Simulation summary

## TaTi3Si4 (Pmmm), +1% biaxial strain in the (100) plane, other dimensions held
DFT (PBE) results
density of states within about 0.2 eV of the Fermi level: 0.629 states/eV per atom
energy relative to the unstrained cell: 2.603 meV/atom
mean in-plane stress, positive in tension: 2.984 GPa

## Cs3Rb5O4 (Cm, #8), Cm ordering, 58% unlike pairs
HSE06+D3(BJ) results
computed band gap: 1.44 eV

## MgInAlO4 (R3m, #160)
DFT (PBEsol) results
static permittivity: 8.9

## InGaPAs (Pc, #7), P1 ordering, 50% unlike pairs
MACE-MPA-0 (machine-learned potential) results
energy relative to the I212121 order: -2.880 meV/atom

## CdZnSn2O6 (R3, #146)
SevenNet-l3i5 (machine-learned potential) results
energy of formation: -1.46 eV/atom

## PbZnS2 (Cm, #8)
rev-vdW-DF2 results
mean distance from the Zn site to its 5 nearest neighbours: 2.818 Å

## AlAs
PET-OMat-S (machine-learned potential) results
volume: 23.6 Å³/atom
measured: volume = 22.67 Å³/atom (diffraction)

## Mn6ZnGeC2 (P4/mmm, #123)
DFT (PBEsol) results
elastic constant C13: 86.96 GPa
elastic constant C33: 347.2 GPa
elastic constant C44: 68.91 GPa
largest spin moment on one atom: 2.116 μB

## RbCrS2O6 (P63mc)
DFT (r2SCAN) results
largest spin moment on one atom: 2.900 μB

## W2SeTe3 (P3m1, #156)
DFT (LDA) results
volume: 22.7 Å³/atom

## In2Si2O7 (C2/m, #12), 12 GPa
PET-OMat-S (machine-learned potential) results
volume: 11.6 Å³/atom
measured: In2Si2O7 (C2/m) at ambient pressure: volume = 11.89 Å³/atom (300 K, diffraction)

## Cd3ZnSe4 (Pc, #7)
DFT (PBEsol) results
energy of formation: -0.58 eV/atom

## Zn7S4Se3 (R3m, #160), R3m ordering, 29% unlike pairs
PET-MAD-S 1.6 (machine-learned potential) results
elastic constant C44: 28.25 GPa
Poisson's ratio (Hill average): 0.296
longitudinal speed of sound in a polycrystal: 4.888 km/s
transverse speed of sound in a polycrystal: 2.632 km/s
elastic Debye temperature: 317.6 K

## δ-WN (P-6m2), +1.2% uniaxial strain along [1-100]
DFT (PBE) results
density of states within about 0.2 eV of the Fermi level: 0.532 states/eV per atom
mean Fermi velocity: 6.860 10⁵ m/s
energy relative to the unstrained cell: 2.497 meV/atom
uniaxial stress, positive in tension: 6.163 GPa

## FeCoPtNi (Pmm2), +1.6% uniaxial strain along [010], other dimensions held
DFT (PBEsol) results
net moment: 1.37 μB/atom
measured: unstrained Fe0.25Co0.25Ni0.25Pt0.25 (alloy, Fm-3m): saturation moment per atom = 1.464 μB (magnetization isotherm at 50 K)

## MnBi2S4, two-dimensional crystal
DFT (PBEsol) results
largest spin moment on one atom: 4.255 μB

## MgCoO2 (P3m1, #156)
rigid-ion Morse (force field) results
remark: not the ground state
volume: 12.0 Å³/atom

## Fe5CoPtNi (P4/mmm, #123)
MACE-MPA-0 (machine-learned potential) results
volume: 12.4 Å³/atom

## NbTi3C4 (Pmmm, #47), (001) biaxial strain, ε = -1.2%
DFT (PBEsol) results
lattice constant a: 3.034 Å
lattice constant b: 4.284 Å
lattice constant c: 6.175 Å
density: 5.886 g/cm³
mean distance to the nearest neighbour: 2.142 Å
shortest distance from Ti to its first shell of neighbours: 2.142 Å

## MnCrGa2 (Fm-3m, #225)
MACE-MPA-0 (machine-learned potential) results
energy of formation: -0.03 eV/atom

## LiCuIBr (P3m1, #156)
optB88-vdW results
elastic constant C33: 36.40 GPa
elastic constant C44: 6.27 GPa

## Pt10AuAlP2 (Pmmm, #47), (001) plane strained biaxially by +2.25%, remaining dimensions unchanged
MACE-MPA-0 (machine-learned potential) results
energy relative to the unstrained cell: 20.64 meV/atom
mean in-plane stress, positive in tension: 8.871 GPa

## Cr2SeTe (Amm2, #38)
MACE-MPA-0 (machine-learned potential) results
volume: 21.4 Å³/atom

## GeZrO4 (P21/c)
HSE06@PBE results
computed band gap: 4.11 eV